Within GGA-PBEsol, hcp indium metal is found to have a bulk modulus B of 43 GPa. As measured, In (I4/mmm) has a bulk modulus of 41.8 GPa (synchrotron powder X-ray diffraction to 56 GPa).
tetragonal NiRuGe2 in P4/mmm (+3% biaxial strain in the (001) plane) was studied in GGA-PBEsol, where its mean density of states in a window of roughly ±0.2 eV centred on E_F equals 0.616 states/eV per atom.
tetragonal BiScNa2Sb in P4/nmm (at 0.5 GPa) was studied in rVV10, where its mean density of states in a window of roughly ±0.2 eV centred on E_F equals 0.798 states/eV per atom.
Within MACE-MPA-0 (machine-learned potential), FeSi-type RuSi in P213 is found to have an isotropic aggregate V_P of 6.546 km s⁻¹, an aggregate shear-wave velocity V_S of 3.766 km s⁻¹ and a Debye temperature (elastic) of 527.5 K.
Within GGA-PBEsol, rhombohedral TiSiC2 in R3m (+1.5% biaxial strain in the (0001) plane) is found to have a lattice parameter along the a axis of 3.217 Å, a cell length c of 15.86 Å, a mass per unit volume of 3.503 g cm⁻³, an avg. NN distance r_NN of 1.937 Å, a shortest Si–neighbor distance in the first coordination shell of 1.901 Å and a largest Si–ligand distance in the first coordination shell of 1.943 Å.
hexagonal zinc telluride in P63mc was studied in r²SCAN, where its average volume per atom equals 28.4 A^3/atom. When it is measured, the volume is 27.59 Å³/atom (diffraction).
marcasite-type nickel diantimonide was studied in GGA-PBEsol (remark: without LO-TO splitting), where its highest phonon wavenumber at q = 0 (without LO–TO splitting) equals 245 cm^-1.
Within GGA-PBE, Ge2V2Te5 in P-3m1 is found to have a magnetic moment of 0.46 Bohr magnetons per atom.